| Formula | Symmetry | Case | Theory | Remark | Result | experiment |
|---|---|---|---|---|---|---|
| K2Na3F5 (potassium sodium fluoride) | I4/mmm, No. 139 | - | DFT (r2SCAN) | - | volume 15.2 Å³/atom | - |
| Li4HfCO6 | C2, No. 5 | P = 16 GPa | PBE0@PBE | - | calculated smallest direct gap 7.212 eV | - |
| Ge2SiC | P-6m2 | - | rev-vdW-DF2 | - | energy of formation 1.22 eV/atom | - |
| Nd2CuO4 (neodymium cuprate) | I4/mmm, No. 139 | uniaxial strain ∥ [001]: +1.5%, transverse dimensions constant | DFT (LDA) | - | mean distance to the nearest neighbour 2.133 Å; shortest distance from Cu to its first shell of neighbours 1.928 Å; longest distance from Cu to its first shell of neighbours 1.928 Å | - |
| Sr2IrO2S2 | Imm2, No. 44 | - | DFT-PBE | - | net moment 0.04 μB/atom | - |
| GeCO4 | P2 | - | DFT-PBEsol | - | density 4.054 g/cm³; mean distance to the nearest neighbour 1.482 Å; lattice constant a 5.057 Å; lattice constant b 4.377 Å; lattice constant c 8.253 Å; β of the conventional cell 91.43 ° | - |
| Ti4O7Te | Pmm2, No. 25 | - | MACE-MPA-0 (machine-learned potential) | - | energy of formation -2.84 eV/atom | - |
| ZrMoO4 (zirconium molybdenum oxide) | P21, No. 4 | [001] axis strained uniaxially by +3% | DFT-PBEsol | - | lattice constant a 5.019 Å; lattice constant b 4.997 Å; lattice constant c 5.384 Å; density 6.324 g/cm³; mean distance to the nearest neighbour 2.045 Å; shortest distance from Mo to its first shell of neighbours 1.986 Å | - |
| AuAgSn2 | P-3m1 | - | PET-OMat-S (machine-learned potential) | - | shear modulus (Hill average) 13.96 GPa; Young's modulus (Hill average) 39.00 GPa; elastic constant C11 73.49 GPa; elastic constant C12 61.17 GPa; elastic constant C13 44.83 GPa; elastic constant C33 128.9 GPa | - |
| Al2O3 | R3m | -1% biaxial strain in the (0001) plane | rigid-ion Morse (force field) | - | volume 8.7 Å³/atom | unstrained Al2O3 (R-3c): volume 8.53 Å³/atom (diffraction) |
| PbGe5C2 | P3m1, No. 156 | - | DFT (r2SCAN) | doubtful: it includes the strain energy of another functional's geometry | energy of formation 1.16 eV/atom | - |
| Sn3CuO4 (tin copper oxide) | P4mm, No. 99 | - | PBE+D3(BJ) | - | net moment 0.10 μB/atom | - |